Calculated properties

N12-SX predicts that Cu2SiSe3 (Cc) (-0.8% biaxial strain in the (010) plane) has a theoretical smallest direct gap of 1.518 eV.
HSEsol gives Ag2LiSbS4 (I-42m) a theoretical smallest direct gap of 1.643 eV and a harmonic mean of the directional hole effective masses of 0.504 m_0.
r²SCAN0 gives monoclinic Cu2GeS3 (Cc) (+3.38% shear strain between [001] and [010]) a theoretical smallest direct gap of 2.248 eV. Experiment gives unstrained Cu2GeS3 (Cc) a band gap of 1.59 eV (exciton photoluminescence).
DFT-HSE06 gives Al4AsP3S8Se8 (C2) a theoretical smallest direct gap of 2.502 eV and a harmonic mean of the directional hole effective masses of 1.252 m_0.
DFT (LDA) gives karrooite (MgTi2O5) (Cmcm) a theoretical smallest direct gap of 2.812 eV. In the lab, MgTi2O5 (Cmcm) shows a band gap of 3.4 eV (pseudobrookite).
DFT-PBEsol gives La2AlGaO6 (R-3) a theoretical smallest direct gap of 4.363 eV.
DFT-PBEsol gives CsAuF6 (R-3) a theoretical smallest direct gap of 2.169 eV.
DFT-PBEsol predicts that BaLaAuTe3 (Cmcm) has a theoretical smallest direct gap of 0.991 eV.
MGGAC predicts that CH8AsN3O4 (P21/c) (at 4 GPa) has a theoretical smallest direct gap of 5.150 eV.
LMBJ predicts that CaIrO3-type aluminum oxide (Cmcm) has a theoretical smallest direct gap of 6.551 eV. Experiment gives Al2O3 (R-3c) a band gap of 8.8 eV.
PBE0 gives wurtz-stannite Ag2CdGeS4 a theoretical smallest direct gap of 2.475 eV and a median optical excitation energy of 7.503 eV. Experiment gives Ag2CdGeS4 (orthorhombic, Pna2_1, Pna21) a band gap of 2.32 eV.
MS2 predicts that HfSeTe (I212121) has a theoretical smallest direct gap of 1.872 eV.